First-principles data

Compound & Space group & System & Method & Result & experiment \\
\hline
Ca$_2$Au$_2$O$_5$ & P4$_2$/m & - & PBE & net spin moment 0.00 μB/atom & - \\
Co2GaAl & Fm-3m & - & r2SCAN & ΔE$_f$ -0.36 eV atom⁻¹ & - \\
ordered Hg$_{0.75}$Cd$_{0.25}$Sb & P$\bar{1}$ & non-spin-polarized & r2SCAN & volume 29.9 A^3/atom & - \\
CoMnSe$_2$ & R3m & - & r2SCAN & density 4.92 g/cm3; energy relative to competing phases 18 meV/atom & - \\
Pd$_2$Ga & Pnma & - & PBE & volume 15.0 A^3/atom & volume = 14.54 Å³/atom (diffraction) \\
Mn$_4$Ni$_9$Ge$_3$ & Pm$\bar{3}$m & - & r2SCAN+rVV10 & density 8.57 g/cm3; energy relative to competing phases 65 meV/atom; energy of cohesion 4.63 eV atom⁻¹; Fermi-level density of states 0.87 per eV per atom & - \\
NaUO3 & Pnma & - & r2SCAN+U & net spin moment 0.00 μB/atom & - \\
SnBiAsTe & R$\bar{3}$m & - & r2SCAN+rVV10 & volume 28.9 A^3/atom & - \\
NaMn2O4 & R3m & - & PBE & density 3.93 g/cm3; energy of cohesion 4.79 eV atom⁻¹; Fermi-level density of states 0.42 per eV per atom & - \\
MgReH$_8$ & Cm & - & r2SCAN & volume 9.0 A^3/atom & - \\
EuGa$_2$Al$_2$ & I4/mmm & - & r2SCAN & volume 20.0 A^3/atom & - \\
BaBeO2 & Fd-3m & - & HSE06 & net spin moment 0.00 μB/atom & - \\